{"formula": "Ga₄As₃Bi", "sg": "P-43m, no. 215", "xc": "DFT (PBEsol)", "volume [Å³/atom]": 24.8}
{"formula": "Ca₃PbS₄", "sg": "P4/mmm, no. 123", "xc": "DFT (PBEsol)", "lowest optical phonon at the zone centre (negative if imaginary) [cm⁻¹]": 52.34}
{"formula": "nickel digermanide", "sg": "Pnnm, no. 58", "xc": "DFT (r2SCAN)", "density [g/cm³]": 7.362, "mean distance to the nearest neighbour [Å]": 2.388, "lattice constant a [Å]": 5.689, "lattice constant b [Å]": 5.785, "lattice constant c [Å]": 2.796, "mean distance from the Ni site to its 6 nearest neighbours [Å]": 2.396}
{"formula": "Ag2CdSiSe4", "sg": "I-42m", "xc": "B3LYP+SOC", "lowest optical phonon at the zone centre (negative if imaginary) [cm⁻¹]": 37.22}
{"formula": "Rb2Na2Mg3ZnAs4", "sg": "Fmm2", "xc": "rev-vdW-DF2", "remark": "doubtful", "hole mass (harmonic mean over directions) [m_e]": 0.521}
{"formula": "ZnCd₂Se₃", "sg": "P3m1, no. 156", "case": "uniaxial strain ∥ [0001]: -2%", "xc": "DFT-LDA", "energy relative to the unstrained cell [meV/atom]": 2.428, "uniaxial stress, positive in tension [GPa]": -1.499}
{"formula": "B2 NiMn", "sg": "Pm-3m", "case": "+1.6% uniaxial strain along [110]", "xc": "PET-OMat-S (machine-learned potential)", "remark": "without LO-TO splitting", "top optical phonon [cm-1]": 246}
{"formula": "LiAgB₂Se₄", "sg": "I-4, no. 82", "case": "keeping the LiAgB₂S₄ lattice", "xc": "DFT (PBEsol)", "remark": "without LO-TO splitting", "top optical phonon [cm-1]": 709}
{"formula": "HfSiC₂", "sg": "P3m1, no. 156", "xc": "OFR2", "mean electron mass [m_e]": 0.35}
{"formula": "TiNbGa₂As₂", "sg": "P4mm, no. 99", "xc": "DFT-LDA", "energy of formation [eV/atom]": -0.53}
{"formula": "LiInSb", "sg": "P-3m1, no. 164", "xc": "DFT (PBEsol)", "energy of formation [eV/atom]": -0.30}
{"formula": "CsLiTeCl6", "sg": "P312", "xc": "DFT-LDA", "calculated band gap [eV]": 3.02}
{"formula": "Ru₂Ni", "sg": "I4/mmm, no. 139", "xc": "PET-OMat-S (machine-learned potential)", "remark": "without LO-TO splitting", "top optical phonon [cm-1]": 245}
{"formula": "CdZn₂SSe₂", "sg": "Imm2, no. 44", "xc": "DFT (r2SCAN)", "calculated band gap [eV]": 1.55}
{"formula": "GaAlB2As4", "sg": "Pm", "xc": "DFT (PBEsol)", "bulk modulus [GPa]": 91}
{"formula": "AgAlO2", "sg": "P63/mmc", "xc": "PBEsol+D3(BJ)", "volume [Å³/atom]": 10.7, "observed": "volume 11.09 Å³/atom (diffraction)"}
{"formula": "Hg₂CdSeTe₂", "sg": "Imm2, no. 44", "case": "external pressure of 3 GPa", "xc": "r²SCANh+SOC", "calculated band gap [eV]": 0.26}
{"formula": "Nb₃VO₁₀", "sg": "P1, no. 1", "xc": "hybrid DFT (HSE06)", "volume [Å³/atom]": 21.2}
{"formula": "ordered GaTe₀.₅S₀.₅", "sg": "P-3m1, no. 164", "xc": "evGW0@r²SCAN", "calculated smallest direct gap [eV]": 1.858}
{"formula": "Rh₂PtInB", "sg": "P4/mmm, no. 123", "xc": "r²SCAN+rVV10", "energy of formation [eV/atom]": -0.44}
{"formula": "CuNi₅B₆", "sg": "Cm, no. 8", "xc": "PET-OMat-S (machine-learned potential)", "energy of formation [eV/atom]": 0.00}
{"formula": "TaTiSi", "sg": "Fmmm, no. 69", "xc": "SOGGA", "energy of formation [eV/atom]": -0.75}
{"formula": "LiCd₂InSe₄", "sg": "I-42m, no. 121", "xc": "LAK", "remark": "doubtful: it includes the strain energy of another functional's geometry", "energy of formation [eV/atom]": -0.95}
{"formula": "MnBeZn₂O₄", "sg": "I-42m, no. 121", "xc": "hybrid DFT (HSE06)", "lowest optical phonon at the zone centre (negative if imaginary) [cm⁻¹]": 155.7}
{"formula": "MnPd₅", "sg": "P-62m, no. 189", "xc": "HISS", "remark": "not the ground state; without LO-TO splitting", "top optical phonon [cm-1]": 209}
{"formula": "Cu₃AsS₄", "sg": "Pmn2₁, no. 31", "case": "(100) in-plane biaxial strain of +0.5%", "xc": "rev-vdW-DF2", "density of states within about 0.4 eV of the Fermi level [states/eV per atom]": 0.205}
{"formula": "lithium peroxide", "sg": "P-62m, no. 189", "xc": "DFT (PBEsol)", "lowest optical phonon at the zone centre (negative if imaginary) [cm⁻¹]": 110.1, "mean lattice thermal conductivity at 300 K [W/(m K)]": 6.919, "lattice thermal conductivity across the c axis at 300 K [W/(m K)]": 6.053, "lattice thermal conductivity along the c axis at 300 K [W/(m K)]": 8.651, "mean lattice thermal conductivity at 300 K with a single isotope of each element [W/(m K)]": 6.947}
{"formula": "TaRu3Al2", "sg": "Cmmm", "xc": "DFT (PBEsol)", "energy of formation [eV/atom]": -0.67}
{"formula": "Cu₄Ni₂Sn₃Sb₃", "sg": "R32, no. 155", "xc": "PBEsol+DMFT", "largest lasting moment of a d shell in the paramagnet [μB]": 0.048, "largest instantaneous moment of a d shell [μB]": 0.944, "mass enhancement of the quasiparticles": 1.074}
{"formula": "LaEuPo₂", "sg": "P4/mmm, no. 123", "case": "applied [001]–[100] shear of +1.5%", "xc": "PBEsol+SOC", "net moment [μB/atom]": 1.75}
{"formula": "NaScIn₂Cl₆", "sg": "R3, no. 146", "xc": "rev-vdW-DF2", "remark": "doubtful", "energy of formation [eV/atom]": -1.72}
{"formula": "ordered Mg₀.₅Zn₀.₅S₀.₅Se₀.₅", "sg": "R3m, no. 160", "case": "(10-10) in-plane biaxial strain of -0.8%", "xc": "PET-OMat-S+D3(BJ) (machine-learned potential)", "energy relative to the unstrained cell [meV/atom]": 0.853, "mean in-plane stress, positive in tension [GPa]": -0.753}